Formula  Symmetry  experimental value  Functional  Remark  Heat of formation [eV per atom]
LuInO$_2$F$_2$  Pc, no. 7  -  r2SCAN+D4  -  -3.23
α-GaN  -  formation enthalpy -100 kJ/mol  MACE-MPA-0 (machine-learned potential)  -  -0.54
Ca$_2$AgCd  Fm$\bar{3}$m, no. 225  -  HSE06  -  -0.27
IrCuAl$_2$  P6$_3$mc, no. 186  -  LAK  -  -0.59
Bi$_3$AlSe$_6$  R3m, no. 160  -  r2SCAN+D3(BJ)  -  -0.51
InGa2Si  Pmmm  -  TM  doubtful: it includes the strain energy of another functional's geometry  0.13
NaCuAl$_2$Se$_4$  I$\bar{4}$, no. 82  -  r2SCAN  -  -0.94
SrPbF$_6$  R$\bar{3}$, no. 148  -  HSE06  -  -2.80